DFT results

We ran GGA-PBEsol on ordered Sc<sub>0.5</sub>In<sub>0.5</sub>N (#6) (uniaxial ε_[100] = +3%, ε<sub>⊥</sub> = 0) (remark: doubtful) and found that its E<sub>strained</sub> − E<sub>unstrained</sub> is 11.30 meV atom⁻¹.

We ran PBE0 on TiZrBiLiO<sub>6</sub> (#8) and found that its calculated bandgap is 5.1 eV.

We ran r²SCAN on PtTiMo<sub>6</sub> (#200) (remark: doubtful) and found that its average DOS within approximately ±0.2 eV of the Fermi level is 0.461 states/eV per atom.

We ran GGA-PBE on Al<sub>4</sub>GaBN<sub>6</sub> (#8) (at a pressure of 9 GPa) and found that its calculated bandgap is 3.7 eV.

We ran GGA-PBE on InAlSb2 (R3m) (on the lattice of GaAlSb2) and found that its calculated bandgap is 0.7 eV.

In the lab, LiGaS2 (Pna21) shows a volume of 20.01 Å³/atom (diffraction). When lithium thiogallate (LiGaS<sub>2</sub>) (#8) is calculated with GGA-PBEsol, the average volume per atom is 20 Å^3/atom.

When ordered Bi<sub>2</sub>S<sub>1.5</sub>Te<sub>1.5</sub> (#12) is calculated with rVV10, the average volume per atom is 32 Å^3/atom.

When GaLu3O6 (R3) is calculated with PBE0, the calculated lowest direct bandgap is 6.383 eV.

When MnTe (Fm-3m) (no spin) is calculated with TPSS (remark: doubtful: it includes the strain energy of another functional's geometry), the energy relative to the FM-initialized state is 1550 meV per Mn atom.

We ran GGA-PBEsol on PZT 50/50 (Pb<sub>2</sub>ZrTiO<sub>6</sub>) (#99) (+2.4% biaxial strain parallel to (110)) and found that its unit cell dimension a is 4.010 Å, its unit-cell parameter c is 8.629 Å, its mass density is 7.780 g/cm3, its mean nearest-neighbour distance is 2.066 Å, its minimum distance from Zr to its nearest neighbors is 1.958 Å and its maximum first-shell bond length around zirconium is 2.068 Å.

We ran MACE-MPA-0+D3(BJ) (machine-learned potential) on LaCuOSe (P4/nmm) (-1% uniaxial strain along [100]) and found that its E<sub>strained</sub> − E<sub>unstrained</sub> is 0.654 meV atom⁻¹ and its longitudinal stress in uniaxial tension (+) or compression (−) is -1.209 GPa.

When SnSi<sub>2</sub>Ge<sub>3</sub> (#119) (shear strain of +2.4% between the [100] and [001] directions) is calculated with HSE, the calculated lowest direct bandgap is 0.742 eV.

When LaKH<sub>2</sub> (#164) is calculated with r²SCAN (remark: doubtful), the average DOS within approximately ±0.2 eV of the Fermi level is 0.202 states/eV per atom.

When SnSi<sub>2</sub>C<sub>3</sub> (#8) (+1.5% biaxial strain parallel to (001)) is calculated with GGA-PBE, the maximum first-shell bond length around tin is 2.175 Å and the out-of-plane strain ε<sub>⊥</sub> for the (001) orientation is -0.437 %.

We ran r2SCAN+SOC on cubic NaTaO3 (Pm-3m) (+4.5% shear strain between [110] and [001]) and found that its E<sub>strained</sub> − E<sub>unstrained</sub> is 6.636 meV atom⁻¹ and its σ<sub>shear</sub> is 3.860 GPa.

When a sheet of Si is calculated with GGA-PBEsol, the vacuum work function is 4.6 eV.